Simulation summary

At the DFT-PBEsol level, Tl$_3$KI$_4$ [Cmmm] shows a θ$_D$^el of 103.7 K.
At the DFT-r2SCAN level, FeNi$_2$Pd$_4$Co [P4mm] shows a magnetic moment of 1.04 μB per atom.
At the r2SCAN+D3(BJ) level, Ar (argon) [Fm$\bar{3}$m] (under 2 GPa pressure) shows an enthalpy relative to the bcc phase of -11.67 meV atom⁻¹.
According to DFT-PBEsol, La$_2$BaSe$_3$ [P$\bar{3}$m1] has a length of lattice vector a of 4.338 angstrom, a c lattice constant of 10.82 angstrom, a density of 6.139 g/cm3 and an average nearest-neighbor distance of 3.055 angstrom.
According to DFT-PBEsol, LaYScAlO6 [R3] (+0.8% biaxial strain in the (0001) plane) has a volume per atom of 11.8 Å³ per atom.
At the MACE-MPA-0 (machine-learned potential) level, Al$_3$Rh$_2$Ru [P4/mmm] shows a lowest q = 0 optical phonon frequency ν$_{opt}$ (minus sign if imaginary) of 112.9 cm^-1.
According to PET-OMat-S (machine-learned potential), SiCP$_2$ [P2$_1$] has a ΔE relative to the Pmn21 configuration of 33.80 meV atom⁻¹.
At the DFT-PBEsol level, Ti2MnIr2CoAl2 [P-4m2] shows a B$_0$ of 223 GPa.
According to WC, PbIrNb [F$\bar{4}$3m] (remark: doubtful) has a hole conductivity effective mass (directional harmonic mean) of 0.689 m0.
At the DFT-r2SCAN level, Sn$_4$InAu [I$\bar{4}$m2] shows a volume per atom of 26.1 Å³ per atom.
At the PET-MAD-S 1.6 (machine-learned potential) level, Al$_3$In$_3$PSb$_5$ [Pmm2] (remark: doubtful: it relaxed to a cell whose proportions differ from the given one's by over 8%) shows a Voigt–Reuss–Hill shear modulus of 24.32 GPa, a modulus of elasticity (Hill average) of 63.11 GPa, a VRH Poisson's ratio of 0.298, a polycrystalline longitudinal sound velocity of 3.765 km s⁻¹, a S-wave velocity of the polycrystalline material of 2.021 km s⁻¹ and a θ$_D$^el of 230.5 K.
According to DFT-r2SCAN, Au4In3Sb3 [P3m1] (+1% biaxial strain in the (0001) plane) has a calculated energy gap of 0.00 eV.
At the DFT-r2SCAN level, ordered K0.5Li0.5Sn2Cl5 [I422, #97] (remark: doubtful: the result may have an error that comes from the set-up or the analysis) shows an average electron effective mass of 0.54 m0.
According to DFT-r2SCAN, CoCu$_2$Nb [P4/mmm] has a calculated energy gap of 0.00 eV.
Experimentally, unstrained TiSe2 (1T, normal state (1x1x1), P-3m1) has a band gap of 0.08 eV (300 K, ARPES). At the r2SCAN+D3(BJ) level, TiSe$_2$ (titanium diselenide) [P6$_3$mc] (+0.8% equibiaxial strain in (0001)) shows a calculated energy gap of 0.00 eV.
According to WC, YS$_2$ (yttrium disulfide) [C2/m] has a calculated energy gap of 1.71 eV.